Simulation summary

Within EAM (force field), orthorhombic Ti$_{3}$MoAl$_{8}$ (Imm2, orthorhombic) ((001) plane strained biaxially by -1.5%) is found to have a volume per atom of 16.9 Å3/atom.
Within DFT (PBEsol), FeSi-type RuSi (P213) (+3% biaxial strain in the (001) plane) is found to have a lowest zone-center optical phonon frequency (negative if imaginary) of 153.0 cm-1.
Ga4AlPAs4 (Cm) (+2.25% biaxial strain in the (001) plane) was studied in PET-OMat-S+D3(BJ) (machine-learned potential), where its volume per atom equals 22.9 Å3/atom.
Within DFT (PBEsol), tetragonal GaBP$_{2}$ (P$\bar{4}$m2, tetragonal) is found to have an enthalpy of formation of -0.21 eV/atom.
Eu3FeO (Pm-3m) (-3% biaxial strain in the (110) plane, other dimensions held) was studied in DFT (PBE), where its nearest-neighbor distance averaged over all atoms equals 2.609 Å, its minimum distance from Eu to its nearest neighbors equals 2.396 Å and its maximum first-shell bond length around europium equals 2.433 Å.
Experimentally, unstrained NaMnAs (Cu2Sb type, P4/nmm) has a density of 4.09 g/cm³ (measured density). Experimentally, unstrained NaMnAs (P4/nmm) has a = 4.213, c = 7.096 Å (high-resolution X-ray diffraction). tetragonal NaMnAs (P4/nmm, tetragonal) ((110) plane strained biaxially by -2.4%) was studied in DFT (PBEsol), where its cell length a equals 4.006 Å, its length of lattice vector c equals 6.857 Å, its density equals 4.617 g cm⁻³, its nearest-neighbor distance averaged over all atoms equals 2.628 Å, its minimum distance from Na to its nearest neighbors equals 2.955 Å and its maximum first-shell bond length around sodium equals 3.499 Å.
cubic Ca$_{3}$Au$_{8}$ (Im$\bar{3}$m, cubic) (external pressure of 6 GPa) was studied in DFT (PBEsol), where its near-Fermi-level density of states (DOS, window half-width ≈ 0.4 eV) equals 0.410 states/eV per atom.
Within DFT (PBEsol), trigonal GeSi$_{5}$ (P3m1, trigonal) is found to have an elastic Debye temperature θ$_{D}$ of 551.7 K.